Simulation summary

compound; space group; case; functional; mean atomic volume [Å3/atom]; observed
hexagonal WSeTe; P-6m2; -; rev-vdW-DF2; 22.9; -
MnSi; Pm-3m; -; MACE-MPA-0 (machine-learned potential); 10.6; MnSi (P213): volume 11.84 Å³/atom (diffraction)
orthorhombic Al4Cu2NiPt; Pmmm; -; PBEsol; 13.0; -
VWO5; I4mm; -; PET-OMat-S (machine-learned potential); 17.5; -
La2CuO4; Cmce; -; PBE; 14.0; volume 13.58 Å³/atom (diffraction)
monoclinic ordered GeS0.5Se0.5; Pm; -; LDA; 20.5; -
rhombohedral RhRu; R-3m; -; PET-OMat-S (machine-learned potential); 13.9; -
MgGeN2; P3m1; +3% biaxial strain in the (0001) plane; RPBE; 13.5; -
orthorhombic ordered AlAs0.75Sb0.25; Amm2; -; PET-MAD-S 1.6+D3(BJ) (machine-learned potential); 24.1; -
cubic CrCs3O3; P2_13; -; PBE+U; 29.1; -
monoclinic BiTa3N4O4; Cm; -; CHGNet 0.3.0 (machine-learned potential); 14.6; -
monoclinic ordered InP0.75As0.25; Cm; -; PBEsol; 26.1; -
monoclinic OsNiCl6; C2; -; LDA; 20.1; -
Ni6Si2Ge; P-6; at 15 GPa; LDA; 10.0; -
monoclinic ordered Zr0.5Ti0.5Si0.5Ge0.5; Pm; -0.75% biaxial strain parallel to (001); PET-OMAD-S (machine-learned potential); 16.3; -
tetragonal Sn4RuLi; I4/mcm; -; PBEsol; 20.6; volume 20.43 Å³/atom (diffraction)